Calculated properties

At the HSE06 hybrid DFT level, Li2CeCu2S4 [C2/m] shows a computed smallest valence-to-conduction band separation at the same k-point of 1.50 eV, a computed Eg (with SOC) of 1.31 eV and a computed direct gap Eg,dir with spin-orbit coupling included of 1.44 eV.

At the HSE06 hybrid DFT level, KMgH9C2O10 [P-1] shows a computed smallest valence-to-conduction band separation at the same k-point of 7.07 eV and a computed Eg (with SOC) of 7.03 eV.

According to HSE06 hybrid DFT, PN2H [P212121] has a computed smallest valence-to-conduction band separation at the same k-point of 6.27 eV and a computed Eg (with SOC) of 6.27 eV.

At the HSE06 hybrid DFT level, Sr₃SiO₅ [I4/mcm] shows a computed smallest valence-to-conduction band separation at the same k-point of 5.59 eV and a computed Eg (with SOC) of 5.56 eV.

According to HSE06 hybrid DFT, Rb₂PtI₂Br₄ [I4/mmm] has a computed smallest valence-to-conduction band separation at the same k-point of 1.54 eV, a computed Eg (with SOC) of 1.21 eV and a computed direct gap Eg,dir with spin-orbit coupling included of 1.55 eV.

At the GW (G0W0@r2SCAN) level, scheelite-type ScVO₄ shows a computed smallest valence-to-conduction band separation at the same k-point of 4.11 eV, a quasi-particle pole strength at the valence band top of 0.73 and a quasi-particle pole strength at the conduction band bottom of 0.73. Experiment gives ScVO4 (I41/amd) an optical gap of 3.49 eV (77 K, lowest band of the luminescence excitation spectrum).

At the HSE06 hybrid DFT level, SrPtPuO6 [P-31c] shows a computed smallest valence-to-conduction band separation at the same k-point of 2.15 eV.

At the HSE06 hybrid DFT level, Ca₂Ag₂IrO₆ [C2/m] shows a computed smallest valence-to-conduction band separation at the same k-point of 1.34 eV.

At the HSE06 hybrid DFT level, Sr2MnHfO6 [Fm-3m] shows a computed smallest valence-to-conduction band separation at the same k-point of 3.46 eV and a computed Eg (with SOC) of 3.46 eV.

At the HSE06 hybrid DFT level, C₁₂H₁₀I₃N₂Sb [P-1] shows a computed smallest valence-to-conduction band separation at the same k-point of 2.34 eV, a computed Eg (with SOC) of 2.17 eV and a computed direct gap Eg,dir with spin-orbit coupling included of 2.22 eV.

According to HSE06 hybrid DFT, C₁₆H₂₀CuN₁₄ [P-1] has a computed smallest valence-to-conduction band separation at the same k-point of 3.78 eV.

At the HSE06 hybrid DFT level, Na₂SO₄-III shows a computed smallest valence-to-conduction band separation at the same k-point of 7.33 eV and a computed Eg (with SOC) of 7.10 eV.

At the GW (G0W0@r2SCAN) level, Ca2MnO4 [I4/mmm] shows a computed smallest valence-to-conduction band separation at the same k-point of 2.83 eV, a computed Eg (with SOC) of 2.81 eV, a quasi-particle pole strength at the valence band top of 0.71 and a quasi-particle pole strength at the conduction band bottom of 0.71.

At the HSE06 hybrid DFT level, KLi2ScCl6 [R3] shows a computed smallest valence-to-conduction band separation at the same k-point of 5.67 eV and a computed Eg (with SOC) of 5.65 eV.

At the HSE06 hybrid DFT level, C₂H₇NO₂S [P2₁/c] shows a computed smallest valence-to-conduction band separation at the same k-point of 7.41 eV and a computed Eg (with SOC) of 7.32 eV.

At the HSE06 hybrid DFT level, ScVO₂(SeO₃)₂ [P2₁/c] shows a computed smallest valence-to-conduction band separation at the same k-point of 4.14 eV and a computed Eg (with SOC) of 4.14 eV.

At the HSE06 hybrid DFT level, Tl₂Fe₂Cl₇ [Cm] shows a computed smallest valence-to-conduction band separation at the same k-point of 2.88 eV and a computed Eg (with SOC) of 2.31 eV.

At the HSE06 hybrid DFT level, InBO3 [Pnma] shows a computed smallest valence-to-conduction band separation at the same k-point of 4.68 eV and a computed Eg (with SOC) of 4.55 eV. When InBO3 (calcite type, R-3c) is measured, the band gap is 5.3 eV (powder).

According to r2SCAN+U, ZnVSiO₅ [P-1] has a computed smallest valence-to-conduction band separation at the same k-point of 1.31 eV.

At the HSE06 hybrid DFT level, NiP₃O₉ [P-1] shows a computed smallest valence-to-conduction band separation at the same k-point of 1.44 eV.

At the HSE06 hybrid DFT level, CuPO₄ [P2₁/c] shows a computed smallest valence-to-conduction band separation at the same k-point of 1.82 eV and a computed Eg (with SOC) of 1.66 eV.

At the HSE06 hybrid DFT level, ZnIn₂GeO₆ [R3] shows a computed smallest valence-to-conduction band separation at the same k-point of 3.35 eV and a computed Eg (with SOC) of 3.23 eV.

At the HSE06 hybrid DFT level, Ag₂U₃S₈ [C2/m] shows a computed smallest valence-to-conduction band separation at the same k-point of 0.42 eV.

According to GW (G0W0@r2SCAN), AgBiCr2O8 [I-4] has a computed smallest valence-to-conduction band separation at the same k-point of 2.49 eV, a quasi-particle pole strength at the valence band top of 0.68, a quasi-particle pole strength at the conduction band bottom of 0.70, a computed Eg (with SOC) of 2.27 eV and a computed direct gap Eg,dir with spin-orbit coupling included of 2.30 eV.